According to DFT-r2SCAN, Mg2ZnO3 in P3m1 (P3m1 order with 33% unlike pairs) has a ρ of 3.800 g/cm^3, a mean nearest-neighbour (NN) spacing of 1.971 Å, a lattice parameter a of 3.268 Å and a c of 15.31 Å.
When ScP (Fm-3m) is measured, the density is 3.365 g/cm³ (NaCl type, powder, x-ray density) and a = 5.312 Å (X-ray diffraction). According to DFT-PBE, B1 ScP has a ρ of 3.359 g/cm^3, a mean nearest-neighbour (NN) spacing of 2.658 Å, a lattice parameter a of 5.315 Å and an average distance from the Sc site to its 6 nearest neighbors of 2.658 Å.
As measured, unstrained MgTe (wurtzite, P63mc) has a density of 3.85 g/cm³. At the DFT-PBEsol level, cubic magnesium telluride (MgTe) in Fm-3m (biaxially strained by +1% in the (001) plane) shows a ρ of 4.826 g/cm^3, a mean nearest-neighbour (NN) spacing of 2.938 Å, a d_min(Te–first shell) of 2.938 Å, a first-shell Te bond distance (max.) of 2.982 Å and a lattice strain perpendicular to the (001) planes of -0.497 %.
At the DFT-r2SCAN level, monoclinic Cd7SSe3Te3 in Cm shows a ρ of 6.791 g/cm^3, a mean nearest-neighbour (NN) spacing of 2.772 Å, a lattice parameter a of 13.09 Å, a b lattice parameter of 5.860 Å, a c of 9.264 Å and an angle between the a and c axes of the conventional cell of 97.99 deg.